Calculated properties

Within SevenNet-l3i5 (machine-learned potential), Cs4F2ICl (space group P4/m, No. 83) is found to have a volume per atom of 38.7 Å^3/atom.
Within PBE+D3(BJ), LaTe2 (space group P4/nmm, No. 129) is found to have a volume per atom of 30.9 Å^3/atom. Measurements on it find a volume of 31.74 Å³/atom (diffraction).
Within DFT (PBEsol), VGaC2 (space group Cm, No. 8) (+4.5% biaxial strain in the (001) plane, other dimensions held) (remark: doubtful) is found to have a hole effective mass (harmonic mean over directions) of 1.589 m_e.
V8CN (space group P4/mmm, No. 123) (at 9 GPa) was studied in DFT-LDA, where its DOS within ~0.2 eV of EF equals 1.241 states/eV per atom.
wurtzite GaN was studied in DFT (r2SCAN) (remark: without LO-TO splitting), where its top zone-centre optical mode equals 697 cm^-1. When it is measured, the highest zone-centre phonon is 692 cm⁻¹ (300 K, inelastic x-ray scattering).
ReMoS4 (space group Cm, No. 8) (+2.4% uniaxial strain along [010]) was studied in DFT (PBEsol), where its DOS within ~0.2 eV of EF equals 0.505 states/eV per atom.
Within LAK, YLa3O6 (space group P3m1, No. 156) (-3% uniaxial strain along [1-100]) (remark: doubtful) is found to have a hole effective mass (harmonic mean over directions) of 1.978 m_e.
TiTa3C4 (space group Pm-3m, No. 221) was studied in DFT (PBE) (remark: doubtful: it includes the strain energy of another functional's geometry), where its enthalpy of formation equals -0.76 eV atom⁻¹.